We ran HSE06 on rhombohedral Ca2CdWO6 (R3, rhombohedral) and found that its computed band gap is 4.6 eV.
When LaGaSe2 (P21) (at 2 GPa) is calculated with r2SCAN, the frequency of the lowest Γ-point optical mode (negative values denote imaginary frequencies) is 72.50 cm⁻¹.
We ran HSE06+D3(BJ) on trigonal TiVS2Se2 (P-3m1, trigonal) and found that its N(E) within ~0.2 eV of E_F is 0.106 states/eV per atom, its near-E_F spin polarization is 2.48 % and its maximum local spin moment is 1.317 Bohr magnetons.
When In2GaNSb2 (P3m1) is calculated with PBEsol, the ρλ figure of merit for basal-plane transport is 46.84 10⁻¹⁶ Ω m², the bulk resistivity × MFP, c direction is 93.80 10⁻¹⁶ Ω m², the Poisson's ratio (Hill) is 0.331, the empirical Vickers hardness estimate is 3.208 GPa, the aggregate compressional wave velocity V_P is 3.739 km s⁻¹ and the v_t (polycrystal) is 1.879 km s⁻¹.
We ran r2SCAN on rhombohedral Na3MnH6 (R-3, rhombohedral) and found that its volume is 11 Å³/atom.
When rhombohedral Zn4S3Te (R3m, rhombohedral) (uniaxial strain ∥ [0001]: -4.5%) is calculated with HSE06, the frequency of the lowest Γ-point optical mode (negative values denote imaginary frequencies) is 40.62 cm⁻¹.
We ran PET-OMAD-S (machine-learned potential) on orthorhombic CdSnPAs (I212121, orthorhombic) ((100)-plane biaxial strain: -1%) and found that its volume is 26 Å³/atom.
We ran LDA on orthorhombic Ge3Si7 (Imm2, orthorhombic) and found that its ΔE_f is 0.0 eV/atom.
When alpha-quartz germanium(IV) oxide is calculated with PBEsol (remark: without LO-TO splitting), the highest phonon wavenumber at q = 0 (without LO–TO splitting) is 903 cm⁻¹. In the lab, GeO2 (P3121) shows a highest zone-centre phonon of 960 cm⁻¹ (Raman).
We ran HSE06 on hexagonal La2O (P63mc, hexagonal) and found that its volume is 26 Å³/atom.
We ran r2SCAN on rhombohedral RbKCl2 (R-3m, rhombohedral) (remark: without LO-TO splitting) and found that its highest phonon wavenumber at q = 0 (without LO–TO splitting) is 148 cm⁻¹.
We ran PBEsol on LaPdSn (P-62m) (+4.5% uniaxial strain along [11-20]) and found that its frequency of the lowest Γ-point optical mode (negative values denote imaginary frequencies) is 69.97 cm⁻¹.
We ran PBEsol on Cs2SrZn2Se4 (C2/m) (remark: doubtful) and found that its directional harmonic mean hole mass ⟨1/m_h*⟩⁻¹ is 0.627 m0.
We ran PBEsol on tetragonal FrInO2 (I-42d, tetragonal) and found that its lattice constant a is 6.358 Å, its c lattice constant is 8.424 Å, its D_calc is 7.214 g/cc and its nearest-neighbor distance averaged over all atoms is 2.312 Å.
When trigonal CoNiW2As4 (P-3m1, trigonal) is calculated with r2SCAN (remark: without LO-TO splitting), the highest phonon wavenumber at q = 0 (without LO–TO splitting) is 273 cm⁻¹.
When tetragonal K2NaZnF6 (I4/m, tetragonal) is calculated with MS-PBEl (remark: doubtful: the average over energy may be far from the value at the Fermi level itself, and can even change the other way), the N(E) within ~0.2 eV of E_F is 0.870 states/eV per atom.
When Ag2InGaSe4 (I-42m) is calculated with SevenNet-l3i5 (machine-learned potential), the c44 is 17.89 GPa, the Poisson's ratio (Hill) is 0.365, the aggregate compressional wave velocity V_P is 3.453 km s⁻¹, the v_t (polycrystal) is 1.592 km s⁻¹ and the elastic Debye temperature θ_D is 177.1 K.
We ran r2SCAN on trigonal Ba3PbTa2O9 (P-3m1, trigonal) and found that its ΔE_f is -3.0 eV/atom.
We ran DD-RSH-CAM on α-stannous sulfide ((100)-plane biaxial strain: +3%) (remark: doubtful: the result may owe much to the strain of another method's geometry) and found that its computed band gap is 1.6 eV. Experimentally, unstrained SnS (alpha-SnS, orthorhombic Pnma) has a band gap of 1.05 eV.
We ran SevenNet-0 (machine-learned potential) on TaNbMo (Imma) and found that its bulk modulus is 198 GPa. In the lab, TaNbMo (bcc, Im-3m) shows a bulk modulus of 174 GPa (polycrystal, as laser-clad deposit, some gas porosity).
We ran AM05 on tetragonal SrCuSeF (P4/nmm, tetragonal) (uniaxial strain ∥ [110]: +2%) and found that its E_strain is 1.190 meV/atom and its uniaxial tensile stress (negative in compression) is 1.200 GPa.
When tetragonal CaCdSi2N4 (I-4, tetragonal) is calculated with B3PW91, the computed min. direct gap is 4.373 eV.
When monoclinic Rb4IrO4 (C2/m, monoclinic) is calculated with PBEsol (remark: doubtful: the gap is so narrow that the bands may be inverted), the electron band mass is 4.57 m0.
When tetragonal PtNiCu2 (P4/mmm, tetragonal) is calculated with EAM (force field), the volume is 12 Å³/atom.
We ran r2SCAN on tetragonal Al4PAs2Sb (P-42m, tetragonal) and found that its v_t (polycrystal) is 3.452 km s⁻¹ and its elastic Debye temperature θ_D is 397.0 K.
When tetragonal Sr2ScSbO6 (I4/m, tetragonal) is calculated with PBEsol, the static dielectric constant is 22. In experiments on Sr2ScSbO6 (tetragonal), the static permittivity is 12.5 (at 1 MHz).
We ran r²SCAN+D4 on rhombohedral Be2Cd3S3Se2 (R3m, rhombohedral) and found that its electron band mass is 0.20 m0.
When monoclinic Y6P3TeS2 (C2/m, monoclinic) is calculated with PBEsol (remark: without LO-TO splitting), the highest phonon wavenumber at q = 0 (without LO–TO splitting) is 351 cm⁻¹.
We ran PBEsol on monoclinic Mg2Cd2Hg2TeS5 (C2, monoclinic) (uniaxial strain ∥ [010]: +3%) and found that its E_strain is 1.726 meV/atom and its uniaxial tensile stress (negative in compression) is 0.755 GPa.
When YTaN2O (Fmm2) is calculated with PBEsol, the directional harmonic mean hole mass ⟨1/m_h*⟩⁻¹ is 0.452 m0.
We ran HSE06+D3 on trigonal Al3As3Si3SeS2 (P31m, trigonal) and found that its volume is 23 Å³/atom.
We ran PBEsol+SOC on tetragonal Mg3Sc4Ru (P4/mmm, tetragonal) and found that its N(E) within ~0.2 eV of E_F is 0.859 states/eV per atom.